## monoclinic CoPtNi3Al3 in Pm, under +2.25% shear between [001] and [010]
SevenNet-0 (machine-learned potential) results
strain energy Es: 1.399 meV/atom
tangential stress: 1.630 GPa

## monoclinic Co2Pt2PdNi in C2/m
DFT-LDA results
mean density of states in a window of roughly ±0.2 eV centred on EF: 1.162 states/eV per atom
spin polarization near the Fermi level: -55.45 %
maximum atom-resolved spin moment: 1.880 μ_B

## monoclinic Hf4Zr4C3N5 in Cm
GGA-PBEsol results
shortest bond length from C to its first coordination sphere: 2.253 Å
d_max from C to its first coordination shell: 2.311 Å

## rhombohedral NaAgNb2O6 in R3
SevenNet-l3i5 (machine-learned potential) results
ΔHf: -2.09 eV atom⁻¹

## tetragonal MgCrO4 in I41/amd
HSE06 hybrid DFT results
computed bandgap: 3.16 eV

## tetragonal Ca4BiI5 in I4/mmm
revPBE+D3(BJ) results
remark: doubtful: it includes the strain energy of another functional's geometry
ΔHf: -1.64 eV atom⁻¹

## tetragonal Ga4AlSb5 in I-4m2
PET-MAD-S 1.6 (machine-learned potential) results
bulk modulus: 49 GPa

## Sr2ZrO4 in Pbam
GGA-PBE results
d_max from Sr to its first coordination shell: 2.991 Å

## monoclinic MgMn3Zn4O8 in Cm
PBE+U results
computed lowest unoccupied minus highest occupied band energy on the Brillouin-zone sampling grid (can exceed the band gap, 0 if smaller than 0.1 eV): 0.29 eV

## orthorhombic Ta2O5 in Pmm2, -3% equibiaxial strain in (001)
PET-OMAD-S+D3(BJ) (machine-learned potential) results
strain energy Es: 25.27 meV/atom
mean in-plane normal stress in the tension-positive convention: -11.14 GPa

## tetragonal CdZnTe2 in P-4m2, ε = +1.6% along [001], all other strain components zero
PBEsol+D3(BJ) results
computed smallest direct gap: 1.049 eV

## CaFCl in P4/nmm, -0.75% biaxial strain in the (001) plane
MACE-MPA-0 (machine-learned potential) results
cell volume per atom: 17.3 Å³/atom
experimental value: unstrained CaFCl (P4/nmm): volume 17.23 Å³/atom (diffraction)